Formula  Symmetry  System  Method  Remark  Result  measured
Ti-Cr compound Ti4Cr  #87  +3% (001) biaxial strain  GGA-PBEsol  -  ε_⊥ (normal to the (001) plane) -2.126 %  -
Cl1 K1 O2  #15  -  GAM  -  m_e* 2.14 m_e  -
In4NP3  P3m1  -  MACE-MPA-0 (machine-learned potential)  -  volume 23.7 A^3/atom  -
ordered Al1.5Ga0.5CO  #42  uniaxially strained by +0.8% along [010]  r²SCAN  -  static dielectric constant κ 12.3  -
H1 S1 Y1  #194  +2% (11-20) biaxial strain  PET-OMat-S (machine-learned potential)  -  strain energy per atom 7.378 meV atom⁻¹; ⟨σ_∥⟩ (tension positive) 3.551 GPa  -
B2 Ba1 C1 Pt2  #139  -  GGA-PBEsol  -  basal-plane resistivity scaling figure of merit (ρ_0λ) 27.89 10⁻¹⁶ Ω m²; out-of-plane (c-axis) ρλ product 24.55 10⁻¹⁶ Ω m²; ν_H 0.322; longitudinal sound speed in the polycrystalline material 4.865 km/s; speed of sound (shear waves, polycrystal) 2.494 km/s; θ_D^el 346.0 K  -
francium thallium indium iodide Fr2TlInI6  #225  -  RS-DDH  -  calculated minimum direct band gap 2.775 eV  -
Al2 Ga3 N2 P3  #119  -  mBEEF  -  calculated minimum direct band gap 0.463 eV  -
Na3SeF  Pm-3m  -  DD-RSH-CAM  -  calculated energy band gap 4.20 eV  -
lanthanum rhodium phosphide LaRhP  #109  uniaxially strained by -0.8% along [110]  r2SCAN+rVV10  -  DOS near E_F (about ±0.2 eV) 0.511 states/eV per atom; strain energy per atom 0.443 meV atom⁻¹; uniaxial stress σ (positive in tension) -0.958 GPa  -
barium tantalum oxide BaTa2O6  #162  under biaxial strain of +3% in the (11-20) plane, other dimensions fixed  SevenNet-l3i5 (machine-learned potential)  -  strain energy per atom 17.19 meV atom⁻¹; ⟨σ_∥⟩ (tension positive) 5.277 GPa  -
K2MgCdSb2  P-4m2  -  WC  -  ΔE_f -0.51 eV/atom  -
Al1 As1 Se1 Zn1  #160  -  HSE  -  calculated minimum direct band gap 2.432 eV  -
Sr-Cu-Al compound SrCu2Al3  #191  -  MS2  doubtful: it includes the strain energy of another functional's geometry  ΔE_f -0.28 eV/atom  -
rubidium cadmium arsenide RbCdAs  #129  -  vdW-DF3-opt2  doubtful: the gap is so narrow that the bands may be crossed or inverted  calculated minimum direct band gap 0.077 eV  -
cobalt silicide CoSi2  #140  -  SevenNet-0 (machine-learned potential)  -  softest optical mode frequency at q = 0 (negative if unstable) -95.05 1/cm  -
Ta-Rh-Cu compound Ta4RhCu  #65  -  MACE-MPA-0 (machine-learned potential)  -  ΔE_f -0.07 eV/atom  -
Bi3InS6  R3m  +1.5% biaxial strain in the (0001) plane  r2SCAN+D3(BJ)  -  volume 25.5 A^3/atom  -
Zr3W3Ge2Si  P-62m  -  rMS-RPBEl  -  volume 17.1 A^3/atom  -
Al1 Cd1 Sb1 Se1  #160  -3% (0001) biaxial strain  evGW0@r2SCAN  -  calculated energy band gap 1.43 eV  -
parascandolaite (KMgF3)  -  -  GGA-PBEsol  -  volume 12.7 A^3/atom  volume = 12.70 Å³/atom (diffraction)
Ta-Mo compound Ta2Mo  #123  -  r²SCAN  -  phonon contribution to the basal-plane electrical resistivity at room temperature 10.13 μΩ·cm; c-axis ρ_e-ph at room temperature 20.93 μΩ·cm; dimensionless electron–phonon coupling λ_el-ph 0.552; mean free path l_e of conduction electrons at room temperature 6.850 nm  -
ordered Cd0.25Zn0.75Te  #25  -  HSE  -  volume 30.5 A^3/atom  -
LaFeIrSi2  I-4m2  -  MACE-MPA-0 (machine-learned potential)  -  B_0 133 GPa  -